Q: What does r²SCAN give for Na replacing Bi (Na_Bi) in TaBiBa2O6 (R-3) (1/4 substitution) (remark: doubtful)?
A: The ΔE_sub is 0.3 eV.

Task: estimate the rVV10+SOC result for MnS2 (R-3m).
Answer: computed band-gap energy 0.0 eV
In the lab, MnS2 (Pa-3) shows a band gap of 2.0 eV (approximate value quoted from Zhou et al.).